First-principles data

Compound & Symmetry & Functional & Result & experimental value \\
\hline
Cu$_{2}$CdSnS$_{2}$Te$_{2}$ & #42 & PET-OMat-S (machine-learned potential) & Voigt–Reuss–Hill shear modulus 19.64 GPa; aggregate Young's modulus Y (VRH) 52.26 GPa; VRH Poisson's ratio 0.330; longitudinal acoustic velocity (polycrystalline average) 3.794 km s⁻¹; S-wave velocity of the polycrystalline material 1.910 km s⁻¹; Θ$_{D}$ (elastic) 214.9 K & - \\
ScAuTe$_{2}$ & #166 & PET-OMat-S (machine-learned potential) & Voigt–Reuss–Hill shear modulus 10.24 GPa; aggregate Young's modulus Y (VRH) 28.26 GPa; second-order elastic constant C$_{11}$ 42.04 GPa; second-order elastic constant C$_{12}$ 19.53 GPa; second-order elastic constant C$_{13}$ 38.10 GPa; second-order elastic constant C$_{33}$ 158.2 GPa & - \\
Sr2Mg3O5 & Immm & DFT (PBEsol) & Voigt–Reuss–Hill shear modulus 63.21 GPa; aggregate Young's modulus Y (VRH) 159.4 GPa; VRH Poisson's ratio 0.261; longitudinal acoustic velocity (polycrystalline average) 6.777 km s⁻¹; S-wave velocity of the polycrystalline material 3.854 km s⁻¹ & - \\
coloradoite (HgTe) & - & DFT (PBEsol) & Voigt–Reuss–Hill shear modulus 14.26 GPa; aggregate Young's modulus Y (VRH) 38.42 GPa; second-order elastic constant C$_{11}$ 52.55 GPa; second-order elastic constant C$_{12}$ 36.56 GPa; second-order elastic constant C$_{44}$ 21.00 GPa; VRH Poisson's ratio 0.347 & shear modulus 14.7 GPa, Young's modulus 39.4 GPa (290 K, Hill average from single-crystal stiffnesses), C11 54.1 GPa (300 K), C12 36.76 GPa (single crystal, 290 K, ultrasonic), C44 21.16 GPa (single crystal, 290 K, ultrasonic), Poisson's ratio 0.344 (isotropic average of measured elastic constants) \\
InAlWO6 & P-31c, no. 163 & MACE-MPA-0 (machine-learned potential) & Voigt–Reuss–Hill shear modulus 75.86 GPa; aggregate Young's modulus Y (VRH) 196.3 GPa; second-order elastic constant C$_{11}$ 312.4 GPa; second-order elastic constant C$_{12}$ 130.3 GPa; second-order elastic constant C$_{13}$ 97.18 GPa; second-order elastic constant C$_{33}$ 199.7 GPa & - \\
KCuS & #187 & PET-OMat-S (machine-learned potential) & Voigt–Reuss–Hill shear modulus 28.63 GPa; aggregate Young's modulus Y (VRH) 70.73 GPa; second-order elastic constant C$_{11}$ 117.4 GPa; second-order elastic constant C$_{12}$ 35.95 GPa; second-order elastic constant C$_{13}$ 14.00 GPa; second-order elastic constant C$_{33}$ 63.49 GPa & - \\
BaSr2Cu6Al3 & C2/m & MACE-MPA-0 (machine-learned potential) & Voigt–Reuss–Hill shear modulus 25.97 GPa; aggregate Young's modulus Y (VRH) 65.61 GPa; highest phonon frequency at q = 0 for the cell used in the calculation 301.6 cm⁻¹; alloy formation enthalpy from the R$\bar{3}$m parent compounds BaCu$_{2}$Al and SrCu$_{2}$Al 3.184 meV/atom; VRH Poisson's ratio 0.263; longitudinal acoustic velocity (polycrystalline average) 4.109 km s⁻¹ & - \\
Mo$_{3}$Cu & #10 & PET-OMat-S (machine-learned potential) & Voigt–Reuss–Hill shear modulus 68.13 GPa; aggregate Young's modulus Y (VRH) 184.7 GPa; VRH Poisson's ratio 0.355; longitudinal acoustic velocity (polycrystalline average) 5.577 km s⁻¹; S-wave velocity of the polycrystalline material 2.643 km s⁻¹; Θ$_{D}$ (elastic) 359.3 K & - \\
CdHgBe4S6 & P3m1 & PET-OMat-S (machine-learned potential) & Voigt–Reuss–Hill shear modulus 24.13 GPa; aggregate Young's modulus Y (VRH) 64.96 GPa; second-order elastic constant C$_{11}$ 106.5 GPa; second-order elastic constant C$_{12}$ 41.17 GPa; second-order elastic constant C$_{13}$ 43.79 GPa; second-order elastic constant C$_{33}$ 180.9 GPa & - \\
cubic perovskite KMgF$_{3}$ & - & PET-OMAD-S (machine-learned potential) & Voigt–Reuss–Hill shear modulus 45.97 GPa; aggregate Young's modulus Y (VRH) 113.7 GPa; second-order elastic constant C$_{11}$ 137.5 GPa; second-order elastic constant C$_{12}$ 39.28 GPa; second-order elastic constant C$_{44}$ 44.00 GPa; highest phonon frequency at q = 0 for the cell used in the calculation 496.7 cm⁻¹ & shear modulus 47 GPa (cubic perovskite), C11 138 GPa, C12 43.6 GPa, C44 49.83 GPa \\
CoCu$_{2}$In$_{2}$ & #156 & PET-OMat-S (machine-learned potential) & Voigt–Reuss–Hill shear modulus 29.29 GPa; aggregate Young's modulus Y (VRH) 79.61 GPa; second-order elastic constant C$_{11}$ 132.3 GPa; second-order elastic constant C$_{12}$ 88.28 GPa; second-order elastic constant C$_{13}$ 60.84 GPa; second-order elastic constant C$_{33}$ 163.6 GPa & - \\
KSrTlCl6 & P312 & DFT (PBEsol) & Voigt–Reuss–Hill shear modulus 4.90 GPa; aggregate Young's modulus Y (VRH) 13.05 GPa; second-order elastic constant C$_{11}$ 26.59 GPa; second-order elastic constant C$_{12}$ 16.56 GPa; second-order elastic constant C$_{13}$ 9.02 GPa & - \\
CuHg$_{2}$AlTe$_{4}$ & #82 & DFT (PBEsol) & Voigt–Reuss–Hill shear modulus 18.89 GPa; aggregate Young's modulus Y (VRH) 50.20 GPa; second-order elastic constant C$_{11}$ 64.63 GPa; second-order elastic constant C$_{12}$ 41.21 GPa; second-order elastic constant C$_{13}$ 41.25 GPa; second-order elastic constant C$_{33}$ 63.51 GPa & - \\
Al3PAsSb & Cm & PET-OMAD-S (machine-learned potential) & Voigt–Reuss–Hill shear modulus 35.29 GPa; aggregate Young's modulus Y (VRH) 89.67 GPa; VRH Poisson's ratio 0.271; estimated Vickers hardness (empirical correlation) 5.329 GPa; longitudinal acoustic velocity (polycrystalline average) 5.596 km s⁻¹; S-wave velocity of the polycrystalline material 3.139 km s⁻¹ & - \\
WPdCo & #63 & PET-OMat-S (machine-learned potential) & Voigt–Reuss–Hill shear modulus 99.45 GPa; aggregate Young's modulus Y (VRH) 262.8 GPa; VRH Poisson's ratio 0.321; longitudinal acoustic velocity (polycrystalline average) 5.172 km s⁻¹; S-wave velocity of the polycrystalline material 2.653 km s⁻¹; Θ$_{D}$ (elastic) 369.9 K & - \\
CsTlZrF6 & P312 & DFT (PBEsol) & Voigt–Reuss–Hill shear modulus 5.35 GPa; aggregate Young's modulus Y (VRH) 14.40 GPa; second-order elastic constant C$_{11}$ 33.46 GPa; second-order elastic constant C$_{12}$ 24.83 GPa; second-order elastic constant C$_{13}$ 10.08 GPa & - \\